First-principles data

| Formula | Symmetry | System | experimental value | Functional | Remark | Result |
|---|---|---|---|---|---|---|
| monoclinic SnZrS4 | P2/m | 2D form, thickness of 2 layers | - | HSEsol | - | theoretical VBM–CBM gap 0.92 eV |
| MoP2 | Cmc21 | (010) surface, 22.5 Å film | - | WC | - | work function 4.84 eV |
| monoclinic TiGeN2O | Cm | - | - | DFT (PBEsol) | - | unit cell dimension a 5.421 Å; unit cell dimension b 9.918 Å; unit-cell edge length c 5.330 Å; β (conventional cell) 98.84 ° |
| AlN | F-43m | (110) surface, 10.8 Å film | AlN (wurtzite, P63mc): electron affinity 1.9 eV (298 K) | HSE06@PBE | - | electron affinity 2.66 eV |
| tetragonal Hg3S2Se | I-4m2 | (100) face, 8.4 Å thick layer | - | DFT (PBEsol) | - | ionisation energy 5.40 eV |
| nickel monoaluminide | - | slab model of the (110) surface, approximately 8 Å thick | - | revPBE | - | DOS near E_F (about ±0.2 eV) 0.530 states/eV per atom |
| marcasite ruthenium diphosphide | - | - | optical gap 1.0 eV (298 K, approximate, sintered sample, diffuse reflectance) | DFT-LDA | - | theoretical VBM–CBM gap 0.46 eV |
| β-Ga2O3 | C2/m | N substituting for O (site 3 of 3), 16.7% N | undoped Ga2O3 (C2/m): band gap 4.8 eV | HSE06@PBE | doubtful | theoretical largest gap near E_F 1.835 eV |
| rhombohedral MnCdSeTe | R3m | - | - | PET-OMat-S (machine-learned potential) | not the ground state | lowest optical phonon frequency at Γ (imaginary shown as negative) 32.86 cm-1 |
| wurtzite ZnS | P63mc | (10-10) surface, 6.7 Å film | ZnS (phase not stated): ionisation energy 7.5 eV (photothreshold) | DFT (PBE) | - | ionisation energy 6.02 eV |
| tetragonal GeSiO4 | P-421m | (100) face, 8.7 Å thick layer | - | DFT (PBE) | - | E_surf 0.84 J/m^2 |
| alpha-GeSe | Pnma | sheet, 1 layer | GeSe (orthorhombic (GeS-type, Pnma)): ionisation energy 5.47 eV (photoemission) | rev-vdW-DF2 | - | ionisation energy 4.68 eV |
| orthorhombic PdBa2O3 | Immm | (010) face, 8.3 Å thick layer | - | r2SCAN+rVV10 | doubtful: it includes the strain energy of another functional's geometry | E_surf 1.14 J/m^2 |
| Ge2PBr | - | Te substitutional on Br in a sheet, 12.5% Te-doped | - | DFT (PBE) | doubtful | net spin magnetization integrated over the cell 0.329 Bohr magnetons; largest atomic spin magnetic moment 0.038 Bohr magnetons |
| rhombohedral ZnSiCS | R3m | (11-20) face, 8.2 Å thick layer | - | PET-OMat-S (machine-learned potential) | - | E_surf 0.72 J/m^2 |
| Pb2SnO3 | P21/m | sheet, 2 layers | - | DFT-LDA | - | cleavage energy 0.44 J/m^2 |
| trigonal PbAl2CaSi | P3m1 | (11-20) face, 8.7 Å thick layer | - | DFT (PBE) | - | ionisation energy 3.70 eV |
| monoclinic TiHfGe2Si2 | C2 | - | - | DFT (PBE) | - | minimum interatomic distance 2.631 Å |
| cubic MgCa2Li | Fm-3m | - | - | PET-OMat-S (machine-learned potential) | - | formation energy per atom -0.03 eV per atom |
| monoclinic MnLi2O2F | Cc | (010) face, 13.1 Å thick layer | - | MS2 | - | ionisation energy 4.05 eV |
| In6Te3SeS2 | - | 2D form | - | HSE06@PBE | doubtful | ionisation energy 6.03 eV |
| monoclinic Ni2GeSi | P21 | - | - | DFT (PBE) | doubtful: it includes the strain energy of another functional's geometry | formation energy per atom -0.21 eV per atom |
| orthorhombic WRu2Zr3Si3 | Amm2 | - | - | DFT (PBE) | - | DOS near E_F (about ±0.4 eV) 0.397 states/eV per atom |
| tetragonal AlInN2 | I-42d | Zr substitutional on In, sublattice concentration 1/8 | - | DFT (PBE) | - | substitution energy -2.20 eV |